[HSE06] CdHgSeTe (Pm, no. 6), +0.8% [001] uniaxial strain: cell volume per atom = 32.3 A^3/atom
[vdW-DF2] SrLaPSe (R3m, no. 160), +1.6% equibiaxial strain in (0001): cell volume per atom = 32.1 A^3/atom
[PET-MAD-S 1.6 (machine-learned potential)] Mg₅SSeTe₃ (R3m, no. 160): cell volume per atom = 29.8 A^3/atom
[HSE06] MgNb2Ti (P4/mmm): cell volume per atom = 18.4 A^3/atom
[PBEsol] CsMgSbBr₆ (P312, no. 149), external pressure of 1.5 GPa: cell volume per atom = 34.8 A^3/atom
[HSE06+D3(BJ)] ZrSn₃S₈ (R-3m, no. 166): cell volume per atom = 22.0 A^3/atom
[r2SCAN] Cd₂HgSnS₄ (Pmm2, no. 25): cell volume per atom = 27.5 A^3/atom
[PBEsol] La₂BiO₂ (I4/mmm, no. 139): cell volume per atom = 22.9 A^3/atom
[PBEsol] In₃Ga₃Sb₂P₄ (Cm, no. 8): cell volume per atom = 25.2 A^3/atom
[rVV10] gamma-H4NBr (P4/nmm), +1.5% uniaxial strain along [100]: cell volume per atom = 11.2 A^3/atom; vs measured: unstrained H4NBr (P4/nmm): volume 11.70 Å³/atom (diffraction)
[HSE06] TiRu2 (P-6m2): cell volume per atom = 14.1 A^3/atom
[r2SCAN] magnesium boron nitride (P4/mmm, no. 123), +1% [001] uniaxial strain: cell volume per atom = 10.7 A^3/atom; vs measured: unstrained Mg3BN3 (P63/mmc): volume 12.46 Å³/atom (diffraction)